DFT (PBE) gives lanthanum dititanate pyrochlore (uniaxial strain ε = -3% along [110]) an energy relative to the unstrained cell of 9.144 meV/atom and a uniaxial stress, positive in tension of -7.460 GPa.
DFT (PBEsol) predicts that AuBi3 (Fm-3m) has an energy of formation of 0.16 eV/atom.
r2SCAN meta-GGA gives CNTaV (P31m, No. 157) a volume of 10.1 Å³/atom.
optB88-vdW predicts that CHfNTi (P4/mmm, No. 123) has a volume of 11.0 Å³/atom.
DFT (PBEsol) predicts that In2GaAs3 (I-4m2) (remark: doubtful) has an elastic constant C44 of 39.17 GPa, a Poisson's ratio (Hill average) of 0.288, a Vickers hardness (empirical estimate) of 4.424 GPa, a longitudinal speed of sound in a polycrystal of 4.225 km/s, a transverse speed of sound in a polycrystal of 2.306 km/s and an elastic Debye temperature of 257.4 K.
PBE+D3(BJ) gives HfSe4Ta (C2/m, No. 12) a mean distance from the Ta site to its 6 nearest neighbours of 2.609 Å.
BLYP gives beta-Si3N4 (P63/m) (started as P63/m) a shear modulus (Hill average) of 123.2 GPa, a Young's modulus (Hill average) of 311.3 GPa, an elastic constant C11 of 390.9 GPa, an elastic constant C12 of 166.7 GPa and an elastic constant C13 of 88.35 GPa. Experiment gives it a shear modulus of 123 GPa (β), a Young's modulus of 304 GPa (β, ceramic, sintered), a C11 of 433 GPa (single crystal, Brillouin scattering), a C12 of 195 GPa (single crystal, Brillouin scattering) and a C13 of 120 GPa (β).
PW91 predicts that α-GeTe (R3m) has a calculated smallest direct gap of 0.729 eV.
PET-OMAD-S (machine-learned potential) predicts that Si2TaZr (Pmmm, No. 47) has a lowest optical phonon at the zone centre (negative if imaginary) of -97.54 cm⁻¹.
r2SCAN+D3(BJ) predicts that O2SnZn (P4mm, No. 99) has a mean electron mass of 0.53 m_e.
DFT-LDA predicts that Ti8CN3 (C222) has a volume of 12.3 Å³/atom.
r2SCAN meta-GGA predicts that MgO2Zn (Cm, No. 8) (under 4 GPa) has a calculated band gap of 2.58 eV. In the lab, Mg0.5Zn0.5O (alloy) shows a band gap of 4.5 eV (film).
DFT (PBE) predicts that Al6CuIr (P-6m2, No. 187) (under 2.5 GPa) has a density of states within about 0.2 eV of the Fermi level of 0.330 states/eV per atom.
rev-vdW-DF2 predicts that ZrMoS4 (P3m1) has a volume of 20.1 Å³/atom.
DFT (PBE) predicts that Ge3HoNi8 (C2/c, No. 15) has an energy of formation of -0.40 eV/atom.
DFT (PBE) predicts that a nanosheet of Hf3S5Te has an electron affinity of 4.92 eV.
GFN1-xTB (tight binding) predicts that TiO2(B) (C2/m) has a volume of 10.6 Å³/atom. Measurements on TiO2 (P42/mnm) find a volume of 10.41 Å³/atom (diffraction).
DFT (PBE) gives Co4GeSi3 (R3, No. 146) (under 5 GPa) a change in volume of -2.258 %.
HSE06@PBE predicts that CdZn2S2Se (P3m1) has a calculated smallest direct gap of 1.629 eV.
PBE+D3(BJ) predicts that AlBP2 (P-6m2, No. 187) has a density of 2.501 g/cm³, a mean distance to the nearest neighbour of 2.111 Å, a lattice constant a of 3.499 Å, a lattice constant c of 18.73 Å and a mean distance from the P site to its 3 nearest neighbours of 2.123 Å.
DFT (PBEsol) gives KMgP (P4/nmm, No. 129) ((110) plane strained biaxially by -3%) a lattice constant a of 4.385 Å, a lattice constant c of 7.298 Å, a density of 2.236 g/cm³, a mean distance to the nearest neighbour of 2.818 Å, a shortest distance from Mg to its first shell of neighbours of 2.601 Å and a longest distance from Mg to its first shell of neighbours of 2.601 Å. In the lab, unstrained KMgP (P4/nmm) shows a = 4.446, c = 7.544 Å.
PET-OMat-S (machine-learned potential) gives BiHf2KO6 (Amm2, No. 38) a volume of 14.4 Å³/atom.
DFT-LDA predicts that Al2BiSb (P4mm, No. 99) has a bulk modulus of 32 GPa.
rSCAN gives FeLiP (P4/nmm, No. 129) a density of states within about 0.2 eV of the Fermi level of 0.483 states/eV per atom.